First-principles data

## Zn5HgS3Te3 (P3m1), on the lattice of Cd5HgS3Te3
B3LYP results
calculated lowest direct band-gap energy E_dir: 0.813 eV

## Ge3Si3N8 (P-6), -1.2% biaxial strain in the (0001) plane
HSE06 results
calculated lowest direct band-gap energy E_dir: 4.959 eV

## ordered CdS₀.₅Se₀.₅ (P6₃mc)
PBEsol results
calculated lowest direct band-gap energy E_dir: 0.636 eV

## PbFe₂TiO₆ (R3), under biaxial strain of +0.5% in the (0001) plane
PBE+U results
calculated lowest direct band-gap energy E_dir: 1.641 eV

## MgSc₂PbO₆ (P6̄m2)
HSEsol results
calculated lowest direct band-gap energy E_dir: 1.916 eV

## CuPt-ordered In₀.₅Ga₀.₅P (R3m), under biaxial strain of -2.4% in the (101̄0) plane
GLLB-SC results
calculated lowest direct band-gap energy E_dir: 1.216 eV
measured: unstrained In0.5Ga0.5P (CuPt-ordered, R3m): band gap = 1.85 eV (298 K, ordered alloy, smallest gap observed)

## ordered In₀.₅Al₁.₅O₃ (Pm)
HSE06@PBE results
calculated lowest direct band-gap energy E_dir: 3.765 eV

## HgZn7S6Se2 (Cm)
HSE06 results
calculated lowest direct band-gap energy E_dir: 2.269 eV

## BaZrO3 (P4mm), on the lattice of BaTiO3
PBE results
calculated lowest direct band-gap energy E_dir: 3.701 eV
measured: unstrained BaZrO3 (cubic perovskite, Pm-3m): smallest direct gap = 4.89 eV (UV-visible transmittance)

## Bi₂Se₃ (Pnma), under biaxial strain of -2.4% in the (010) plane
LDA results
calculated lowest direct band-gap energy E_dir: 0.722 eV
measured: unstrained Bi2Se3 (tetradymite, R-3m): band gap = 0.27 eV (298 K)

## AgAuSc₂O₄ (P6̄m2), constrained to the AgAuIn₂O₄ lattice
HSE06 results
calculated lowest direct band-gap energy E_dir: 3.184 eV

## ordered WS₁.₅Se₀.₅ (Cm), at p = 3 GPa
PBE0@PBE results
calculated lowest direct band-gap energy E_dir: 2.617 eV

## ordered Hf₀.₅Zr₀.₅SSe (Cm), [001] axis strained by +2.25%, remaining dimensions unchanged
HSE06 results
calculated lowest direct band-gap energy E_dir: 1.227 eV

## InGa2P3 (Imm2), at 4 GPa
HSE06@PBE results
calculated lowest direct band-gap energy E_dir: 2.414 eV

## GeSc₂Te₄, 2D slab
PBE results
calculated lowest direct band-gap energy E_dir: 1.194 eV

## TiSiC₂ (P6₃mc)
PBE results
calculated lowest direct band-gap energy E_dir: 1.011 eV

## NaAg2PS4 (I-42m)
LAK results
calculated lowest direct band-gap energy E_dir: 2.740 eV

## AgInPBr (I212121), at 2 GPa
HSEsol results
calculated lowest direct band-gap energy E_dir: 1.334 eV

## cubic Rb₂Te
PBE0 results
calculated lowest direct band-gap energy E_dir: 3.651 eV

## K₃TeF (Pm3̄m), under biaxial strain of +1.2% in the (001) plane
PBEsol results
calculated lowest direct band-gap energy E_dir: 2.331 eV

## NaAsF₆ (R3̄)
HSE06@PBE results
calculated lowest direct band-gap energy E_dir: 7.546 eV

## ordered In₀.₅Ga₀.₂₅Al₀.₂₅N (P3m1), at p = 6 GPa
HSE06@PBE results
calculated lowest direct band-gap energy E_dir: 1.710 eV

## AlIn₂N₃ (P3̄m1), constrained to the AlSc₂N₃ lattice
HSE06 results
calculated lowest direct band-gap energy E_dir: 2.983 eV

## Ge₂SiN₄ (P2₁/m), under biaxial strain of -1.5% in the (001) plane
PBE0@PBE results
calculated lowest direct band-gap energy E_dir: 5.344 eV